Ca5Mg4(AsO4)6 (space group I4122) by HSE -> calculated min. direct gap 5.25 eV
Sb4Si3O12 (space group I-43d, No. 220) by r²SCAN -> magnetic moment per atom 0.00 μ_B/atom
Be4Si3C5 (space group I-4m2) by HSE06 with spin-orbit coupling -> difference between the direct and fundamental band gaps (HSE06+SOC) 0.30 eV, HSE06 energy gap without minus with spin-orbit interaction 0.00 eV
Bi3ScS6 (space group R-3, No. 148) by r2SCAN+rVV10 -> formation enthalpy -0.83 eV atom⁻¹
LiMg2ZnInO5 (space group Cm, No. 8) by HSE -> calculated E_g 4.09 eV
BeB2O4 (space group R-3, No. 148) by HSE06 (on a learned potential's structures, which DFT didn't relax again where its forces were small, with any size correction from that potential's own relaxations, and in HSE06's lattice) -> HSE06-calculated migration energy E_m of Cu_i along the easiest route 0.39 eV
LaTiNbO6 (space group Pna21, No. 33) by r2SCANh -> calculated min. direct gap 4.24 eV, bandgap calculated with spin–orbit coupling (SOC) 4.23 eV, density 5.54 g/cc, decomposition energy (negative if stable) -2 meV per atom
In8AlAs9 (space group I-4m2, No. 119) by HSE -> calculated E_g 0.68 eV
beta-Ba2TiO4 by r2SCAN+rVV10 -> electron self-trapping energy 0.62 eV, self-trapped electron level depth 1.89 eV, E_CBM − E_level for an electron self-trapped on titanium 1.89 eV
Fe5Pt3 (space group P4/mmm, No. 123) by r²SCAN -> atomic volume 13.2 Å^3/atom
Cs2GeSe3 (space group C2/m, No. 12) by r2SCAN+rVV10 -> weighted surface energy of the Wulff shape 0.23 J m⁻², proportion of the equilibrium particle surface occupied by the dominant facet type 37 %, degree of flatness of the equilibrium particle shape 1.16, elongation of the equilibrium morphology 1.2, Wulff crystal sphericity 0.90, formation energy of a 5 nm nanoparticle -1.002 eV atom⁻¹
WSiO5 (space group C2/c, No. 15) by r²SCAN -> bulk modulus K 84 GPa
PdSeS (space group P212121, No. 19) by r2SCAN+rVV10 -> formation enthalpy -0.32 eV atom⁻¹
Yb2PaN3 (space group C2/m, No. 12) by r²SCAN (remark: the magnetic order is undecided) -> largest atom-resolved magnetic moment 0.36 Bohr magnetons, volume magnetization μ_0M 0.02 T, magnetic energy difference ΔE = E_other − E_FM (lowest-energy other order) 0.0 meV per magnetic atom
ScCoSi (space group Pnma, No. 62) by r²SCAN -> largest atom-resolved magnetic moment 0.58 Bohr magnetons, volume magnetization μ_0M 0.00 T, magnitude of the spin polarization at the Fermi level 0.00 %, magnetic energy difference ΔE = E_other − E_FM (lowest-energy other order) -11 meV per magnetic atom
AcPtGa3(112) slab (space group I4mm, No. 107) by RPBE -> adsorption energy of atomic hydrogen at the GGA-RPBE level -0.06 eV, RPBE-calculated adsorption energy E_ads for OH -0.72 eV, difference in adsorption energy (H minus OH) calculated with the RPBE functional 0.66 eV
corundum-type In2O3 by HSE -> HSE06 Fermi surface complexity factor for electrons 1, effective mass m* of electrons along the axis of smallest mass from the HSE06 hybrid functional 0.21 mₑ, m_e* (HSE06, heaviest direction) 0.22 mₑ, assured N_v*K* for electrons (HSE06) 1, assured HSE06 electron DOS effective mass 0.21 mₑ, smallest HSE06 direct gap between the first and second conduction bands near the band edge (up to 5 eV) 4.38 eV
AgCu2TaS4 (space group P-42m) by r²SCAN -> density 4.93 g/cc, decomposition energy (negative if stable) -10 meV per atom, energy of cohesion 4.49 eV atom⁻¹
K8Zn4Ge4O15(O2) (space group P21, No. 4) by r²SCAN -> bulk modulus K 59 GPa
MgZnGeSeBrCl3 (space group Pm, No. 6) by r²SCAN -> bulk modulus K 13 GPa
Cr5B3 (space group I4/mcm, No. 140) by r²SCAN -> calculated E_g 0.00 eV [measured: band gap 0 eV (metallic, no gap)]
NaSr4SnSe2S2 (space group P2/c, No. 13) by r²SCAN -> formation enthalpy -1.95 eV atom⁻¹
Zn5Ni24FeO30 (space group C2/m) by r2SCAN+U -> bulk modulus K 208 GPa
MgPt (space group P4/mmm, No. 123) by r²SCAN -> formation enthalpy -0.91 eV atom⁻¹ [measured: MgPt (P213): formation enthalpy -157 kJ/mol (give or take 0.022, at 298 K, by solution calorimetry)]
Tl2Bi4PtO8 (space group P-1, No. 2) by HSE06+D3 -> magnetic moment per atom 0.00 μ_B/atom
Y3InO6 (space group R-3), (11-23) surface by r²SCAN -> surface energy σ 1.34 J m⁻²
Sm2Zr2O7 (space group Fd-3m, No. 227) by r²SCAN -> shear modulus G 96 GPa, elastic modulus (E) 245 GPa [measured: shear modulus 91 GPa (ultrasonic pulse-echo), Young's modulus 220.1 GPa (polycrystal, 100% dense, pulse-echo)]
Hf4Pt4InSb3 (space group P-43m, No. 215) by r²SCAN -> density 12.70 g/cc, decomposition energy (negative if stable) 103 meV per atom, energy of cohesion 5.74 eV atom⁻¹, N(E_F) 0.52 per eV per atom
Zr3C2O2 (space group R-3m, No. 166) by r²SCAN -> atomic volume 12.4 Å^3/atom
Mg4In4SiTe12 (space group I-4) by r2SCAN+rVV10 -> atomic volume 34.2 Å^3/atom
V6TcRh(110) slab (space group I4/mmm, No. 139) by r²SCAN -> surface energy σ 3.29 J m⁻²
Mn11Ta4O21 (space group P-3c1, No. 165) by r2SCAN+U -> bulk modulus K 154 GPa